Computed values

When BiHgBaRb (space group #216) is calculated with PET-MAD-S 1.6 (machine-learned potential), the volume is 40 Å³ per atom.

We ran PET-MAD-S 1.6 (machine-learned potential) on In7PAs4Sb2 (space group #160) and found that its volume is 30 Å³ per atom.

When Pd8Ru (space group #139) is calculated with HSE06 hybrid DFT, the volume is 15 Å³ per atom.

When Re2W2S5Te3 (space group #156) (under biaxial strain of -1% in the (0001) plane) is calculated with r2SCAN+D3(BJ), the volume is 20 Å³ per atom.

When MnIrCoAl (space group P4/nmm) is calculated with DFT (PBEsol), the volume is 12 Å³ per atom.

When Cr2Ti2HfN5 (space group #166) is calculated with BEEF-vdW (remark: not the ground state), the volume is 10 Å³ per atom.

We ran r2SCAN meta-GGA on CuZr2Ti (space group #99) and found that its volume is 19 Å³ per atom.

When Mg2NiAg (space group Fm-3m) is calculated with HSE06 hybrid DFT, the volume is 16 Å³ per atom.

When Cd2Zr (space group #141) (under biaxial strain of -0.75% in the (001) plane) is calculated with r2SCAN meta-GGA, the volume is 21 Å³ per atom.

We ran r2SCAN meta-GGA on PtSr2 (space group #166) and found that its volume is 39 Å³ per atom.

When TiCo2IrSi5 (space group P3m1) is calculated with SevenNet-0 (machine-learned potential), the volume is 14 Å³ per atom.

When Cd5Zn3La2 (space group #5) is calculated with r2SCAN meta-GGA, the volume is 23 Å³ per atom.

When Ca6NAsBi2 (space group #225) is calculated with MACE-MPA-0 (machine-learned potential), the volume is 28 Å³ per atom.

When CrTl (space group Fd-3m) is calculated with HSE06 hybrid DFT, the volume is 22 Å³ per atom.

When Cu3ZrS4 (space group #215) (under biaxial strain of -0.5% in the (001) plane) is calculated with PET-MAD-S 1.6 (machine-learned potential), the volume is 21 Å³ per atom.

When CuRh2Hf (space group #123) is calculated with mBEEF, the volume is 14 Å³ per atom.

We ran EAM (force field) on W5Ta (space group #12) and found that its volume is 16 Å³ per atom.

When MoZr2Ge2 (space group #127) is calculated with PET-OMAD-S (machine-learned potential), the volume is 17 Å³ per atom.

When Co3Cr2 (space group #139) (at p = 5 GPa) is calculated with DFT (PBEsol), the volume is 10 Å³ per atom.

We ran r2SCAN+D3(BJ) on C3H12GaN (space group R3m) (at 4 GPa) and found that its volume is 7 Å³ per atom. Experimentally, C3H12GaN (R3m) at ambient pressure has a volume of 9.78 Å³/atom (150 K, diffraction).

We ran r2SCAN meta-GGA on NiK3O2 (space group #136) and found that its volume is 21 Å³ per atom. In the lab, NiK3O2 (P41212) shows a volume of 21.34 Å³/atom (diffraction).

We ran DFT (PBEsol) on MgNbVO6 (space group Cm) and found that its volume is 12 Å³ per atom.

We ran BEEF-vdW on CuY (space group #63) and found that its volume is 22 Å³ per atom.

When Ag2Te2Se (space group #12) is calculated with BEEF-vdW, the volume is 28 Å³ per atom.